Calculated properties

crystal & symmetry & system & theory & remark & result & lab value \\
\hline
Ru6ZrHf2Sc3 & Immm & - & PBEsol+DMFT & - & long-time d-shell moment in the paramagnet (maximum over sites) 0.021 Bohr magnetons; maximum instantaneous local moment of a d shell 1.439 Bohr magnetons; quasiparticle mass enhancement 1.058 & - \\
Ag6AsPS8 & Pm & -2.4% [100] uniaxial strain & HSE06 & - & lowest zone-centre optic mode frequency (negative when imaginary) 27.17 cm-1 & - \\
Ge3O4 & P2_1/c & +1.5% [001] uniaxial strain & r2SCAN+rVV10 & - & cell volume per atom 12.8 Å^3/atom & - \\
AlCuNiZr & F-43m & - & HSE06 & - & cell volume per atom 14.5 Å^3/atom & - \\
MgSiN2 & I-42d & at 15 GPa & PBEsol & without LO-TO splitting & highest phonon wavenumber at q = 0 (without LO–TO splitting) 938 cm-1 & MgSiN2 (wurtzite-derived orthorhombic, Pna21) at ambient pressure: highest zone-centre phonon 1026 cm⁻¹ (powder, Raman) \\
Cd2ZnMgTe4 & Cm & - & PBEsol & - & electron band mass 0.09 mₑ & - \\
CsRbPtH2 & R3m & - & MACE-MPA-0+D3(BJ) (machine-learned potential) & without LO-TO splitting & highest phonon wavenumber at q = 0 (without LO–TO splitting) 2033 cm-1 & - \\
MgCa2Se3 & P-3m1 & - & PBEsol & - & incompressibility 56 GPa & - \\
CsCl2 & C2/m & - & PBE0 & - & computed direct band gap 4.871 eV & - \\
AlAg6In & P-6m2 & - & PBEsol & - & cell volume per atom 17.0 Å^3/atom & - \\
Ga3AlP3Sb & R3m & on the lattice of Ga3AlP3As & HSE06 & - & computed energy band gap 0.78 eV & - \\
Ti3N & Cmmm & - & MACE-MPA-0 (machine-learned potential) & - & cell volume per atom 13.8 Å^3/atom & - \\
RuCuNiPt & Pmmm & - & PET-OMat-S (machine-learned potential) & - & cell volume per atom 13.1 Å^3/atom & - \\
Al2GaN3 & P3m1 & -2% (0001) biaxial strain & HSE06 & - & computed direct band gap 4.465 eV & Al2GaN3 (alloy, P63mc): band gap 4.87 eV (film, optical transmittance and reflectance) \\
YCu2Si2 & I4/mmm & - & BEEF-vdW & - & cell volume per atom 15.9 Å^3/atom & - \\
PdPtFe2 & Cmmm & - & BLYP & - & cell volume per atom 14.7 Å^3/atom & - \\